Crystal, Symmetry, Theory, Remark, Result, expt.
K3AlO3, C2/m, HSE06, -, calculated min. direct gap 4.62 eV, -
DyHS, P-6m2, HSE06, 4f levels left out, calculated min. direct gap 3.03 eV, -
Sr3(BO3)P, P63/mmc, HSE06, -, calculated min. direct gap 3.16 eV; calculated Eg^SOC 2.91 eV, -
FeInGa2, P21/c, HSE06, -, calculated min. direct gap 1.23 eV, -
Sr2La3Nb3O14, P21, HSE06, -, calculated min. direct gap 4.56 eV, -
BaSbO3, I4/m, HSE06, -, calculated min. direct gap 2.73 eV, "BaSbO3 (breathing-distorted cubic perovskite, Fm-3m): smallest direct gap 2.54 eV (powder, 300 K, diffuse reflectance spectroscopy)"
Ti5O9(SO3), P-1, HSE06, -, calculated min. direct gap 3.87 eV; density 3.64 g/cm3; decomposition energy ΔEd (compound minus competing phases) 83 meV/atom, -
MgBe3Se4, I-42m, r2SCAN+rVV10, -, calculated min. direct gap 3.08 eV, -
MgBe3S4, I-42m, HSE06, -, calculated min. direct gap 4.08 eV, -
stolzite (lead(II) tungstate), -, r2SCANh, -, calculated min. direct gap 4.51 eV; calculated Eg^SOC 4.13 eV; density 8.40 g/cm3; decomposition energy ΔEd (compound minus competing phases) -65 meV/atom, "band gap 4.7 eV (thermoluminescence and photocurrent), density 8.46 g/cm³ (given as specific gravity)"
tellurium(IV) oxide, Pca21, HSE06+D3, -, calculated min. direct gap 3.61 eV; calculated Eg^SOC 3.16 eV; density 6.13 g/cm3; decomposition energy ΔEd (compound minus competing phases) 77 meV/atom, "TeO2 (alpha-TeO2 (paratellurite), P41212): smallest direct gap 3.79 eV (powder, diffuse reflectance spectroscopy); TeO2 (paratellurite, P41212): density 5.99 g/cm³ (298 K); TeO2 (α, P41212): optical gap 3.75 eV"
GdAu3O6, P-3m1, HSE06, -, calculated min. direct gap 3.64 eV; calculated Eg^SOC 3.25 eV; density 9.64 g/cm3; decomposition energy ΔEd (compound minus competing phases) 1 meV/atom, -